{"compound": "θ-iron carbide", "method": "RPBE", "spin moment of Fe [μB]": 1.96}
{"compound": "filled skutterudite LaFe4Sb12", "method": "vdW-DF-cx", "spin moment of Fe [μB]": 0.27}
{"compound": "PbFe12O19", "space_group": "P63/mmc", "method": "PBE+D3", "remark": "D3 may have made this false", "spin moment of Fe [μB]": 3.54, "spin moment of O [μB]": 0.38}
{"compound": "RbFeMo2O8 (rubidium iron molybdate)", "space_group": "P-3m1, #164", "observed": "RbFeMo2O8 (P-3): ordered moment = 3.9 μB (for Fe, 2 K, neutron diffraction)", "method": "r2SCAN+rVV10", "spin moment of Fe [μB]": 3.93}
{"compound": "tetragonal iron monotelluride", "space_group": "P4/nmm, #129", "observed": "ordered moment = 2 μB (for Fe, approximate value, slight excess Fe, neutron diffraction)", "method": "r2SCAN meta-GGA", "spin moment of Fe [μB]": 3.10}
{"compound": "marcasite-type iron diselenide", "method": "B3LYP", "spin moment of Fe [μB]": 0.00}
{"compound": "Fe2TiO4 (iron orthotitanate)", "space_group": "Imma, #74", "observed": "Fe2TiO4 (phase not stated): ordered moment = 4.2 μB (for Fe, 4.2 K)", "method": "BEEF-vdW", "spin moment of Fe [μB]": 3.34}
{"compound": "chalcopyrite AgFeSe2", "space_group": "I-42d, #122", "method": "HSE06+D3", "spin moment of Fe [μB]": 3.68}
{"compound": "inverse Heusler Fe2CoSi", "space_group": "F-43m", "method": "vdW-DF2", "spin moment of Fe [μB]": 2.63, "spin moment of Co [μB]": 1.07}
{"compound": "pyrite FeS2", "space_group": "Pa-3", "method": "PBE+U", "spin moment of Fe [μB]": 3.45}
{"compound": "Fe2VSn", "space_group": "Fm-3m", "method": "r2SCANh", "spin moment of Fe [μB]": 2.60, "spin moment of V [μB]": 0.00}
{"compound": "FeV2O4", "space_group": "Fd-3m", "observed": "ordered moment = 0.85 μB (spinel, for V)", "method": "RPBE", "spin moment of Fe [μB]": 3.20, "spin moment of V [μB]": 1.54}
{"compound": "orthorhombic neodymium orthoferrite", "observed": "ordered moment = 4.6 μB (orthorhombic perovskite, for Fe, neutron diffraction)", "method": "PBE+U", "remark": "4f moments left out", "spin moment of Fe [μB]": 3.83}
{"compound": "Fe3Al2Si4", "space_group": "Cmcm, #63", "method": "DFT-LDA", "spin moment of Fe [μB]": 0.00}
{"compound": "Fe2MnSi", "space_group": "Fm-3m, #225", "observed": "ordered moment = 2.3 μB (L2_1 full Heusler, for Mn, neutron diffraction)", "method": "OFR2", "spin moment of Fe [μB]": 0.70, "spin moment of Mn [μB]": 2.43}
{"compound": "FeOCl (ferric oxychloride)", "space_group": "Pmmn, #59", "method": "r2SCAN+U+rVV10", "spin moment of Fe [μB]": 3.89}
{"compound": "kagome Fe3Sn2", "observed": "ordered moment = 2.1 μB (single crystal, for Fe, 5 K, saturation magnetization per Fe)", "method": "r2SCANh", "spin moment of Fe [μB]": 2.95}
{"compound": "D03-ordered triiron aluminide", "observed": "ordered moment = 1.5 μB (for Fe)", "method": "HSE06+D3", "spin moment of Fe [μB]": 3.07}
{"compound": "orthorhombic perovskite terbium orthoferrite", "observed": "ordered moment = 4.8 μB (for Fe, 1.5 K, neutron diffraction)", "method": "r2SCAN0", "remark": "4f moments left out", "spin moment of Fe [μB]": 4.06}
{"compound": "MgFe2O4 (magnesium ferrite)", "space_group": "Imma, #74", "observed": "MgFe2O4 (spinel, Fd-3m): ordered moment = 2.48 μB (for Fe, Fe3+ on octahedral B site, 14 mol% Mg on A sites, neutron diffraction)", "method": "r2SCAN meta-GGA", "spin moment of Fe [μB]": 3.79}
{"compound": "Fe2SiO4 (ferrous orthosilicate)", "space_group": "Pnma, #62", "observed": "ordered moment = 4.27 μB (olivine, for Fe, 40 K, neutron powder diffraction)", "method": "HSE06 hybrid DFT", "spin moment of Fe [μB]": 3.49}
{"compound": "Fe2BP3O12", "space_group": "P63/m", "method": "HSE06 hybrid DFT", "spin moment of Fe [μB]": 4.05}
{"compound": "spinel Mn ferrite", "space_group": "Fd-3m, #227", "system": "at the r2SCAN+U geometry", "observed": "ordered moment = 4.6 μB (spinel, for Fe, 4.2 K, octahedral B-site average, about 90% Fe, rest Mn, neutron diffraction)", "method": "PBEsol with its own U and V", "spin moment of Fe [μB]": 3.99}
{"compound": "awaruite (FeNi3)", "observed": "ordered moment = 3.1 μB (single crystal, for Fe, 300 K, atomically ordered, neutron scattering), ordered moment = 0.62 μB (Cu3Au type (L1_2), for Ni, 298 K, neutron diffraction and magnetization)", "method": "r2SCAN+D4", "spin moment of Fe [μB]": 3.18, "spin moment of Ni [μB]": 0.80}